Computed values

ordered W0.5Mo0.5O2 (P-6m2, No. 187) was studied in DFT-LDA (remark: doubtful: it includes the strain energy of another functional's geometry), where its energy of formation equals -2.27 eV/atom.
PtZrSi2 (Pmc21, No. 26) was studied in DFT (r2SCAN) (remark: doubtful: it includes the strain energy of another functional's geometry), where its energy of formation equals -0.59 eV/atom.
Within PW91, the (100) surface of Cu4Ni (C2/m, No. 12) (t_film = 7.1 Å) is found to have a density of states within about 0.2 eV of the Fermi level of 0.514 states/eV per atom.
Cu2HfSrSb4 (P4mm, No. 99) was studied in DFT (PBE), where its lattice constant a equals 4.308 Å and its lattice constant c equals 10.17 Å.
Within r²SCAN+rVV10, a neutral Te-site vacancy (V_Te) (next to 3 W) in TaWTe4 (P-6m2, No. 187) (24-atom simulation cell) (remark: doubtful) is found to have a density of states within about 0.4 eV of the Fermi level of 0.466 states/eV per atom.
A neutral In-site vacancy (V_In) in ordered In0.25Ga0.25Al0.5N (P-42m, No. 111) (32-atom simulation cell) was studied in DFT (PBE), where its net spin moment of the cell equals 3.001 μB and its largest spin moment on one atom equals 0.435 μB.
Within PET-MAD-S 1.6 (machine-learned potential), a neutral N interstitial in Ag3Al4 (I4/mmm) (35-atom cell, Ag-rich) is found to have a defect formation energy of 0.02 eV.
Within PET-MAD-S 1.6 (machine-learned potential), the (110) surface of Ru2VTa (P4/mmm, No. 123) (t_film = 6.2 Å) is found to have a surface energy of 2.91 J/m2.
ordered Al0.25In0.25Ga0.5P (I-42m, No. 121) was studied in PBE+D3(BJ), where its highest zone-centre vibration of the computed cell equals 456.5 cm⁻¹ and its energy of mixing from InGaP2 and AlGaP2 in the P-4m2 structure equals -2.076 meV/atom.
Within DFT (PBE), a neutral Si-site vacancy (V_Si) in alpha-WSi2 (27-atom simulation cell) is found to have a density of states within about 0.4 eV of the Fermi level of 0.328 states/eV per atom.
The (100) surface of o-HfO2 (Pca21, No. 29) (t_film = 10.5 Å) was studied in hybrid DFT (HSE06) (remark: doubtful: the cells may differ in a second way, such as a distortion that only some of them made, so their differences needn't come from the stated change), where its computed band gap equals 5.63 eV. Experiment gives bulk HfO2 (monoclinic, P21/c) a band gap of 5.8 eV.
PbCa3I8 (P-3m1, No. 164) was studied in PBEsol+D3(BJ), where its energy of formation equals -2.04 eV/atom.
The (110) surface of Ti2N2O (Cmc21, No. 36) (t_film = 10.3 Å) was studied in DFT (PBE), where its ionization energy equals 4.67 eV.
Within r²SCAN+D3(BJ), a sheet of CdCl2 (R-3m) (1 layer) is found to have a computed band gap of 4.71 eV. When bulk CdCl2 (R-3m) is measured, the band gap is 6.4 eV (single crystal, near-normal-incidence reflectance).
A neutral Pb-on-Sn antisite (Pb_Sn) in SnPbSSe (Pmm2, No. 25) (32-atom simulation cell) was studied in DFT (r2SCAN), where its mean outward shift of the defect site's first shell of neighbours equals 0.026 Å and its largest shift of a host atom equals 0.237 Å.
Within DFT (PBE), the (001) surface of MoCrSi2 (P21) (14.1 Å film) is found to have a density of states within about 0.2 eV of the Fermi level of 0.834 states/eV per atom, a spin polarisation near the Fermi level of 21.90 % and a largest spin moment on one atom of 1.425 μB.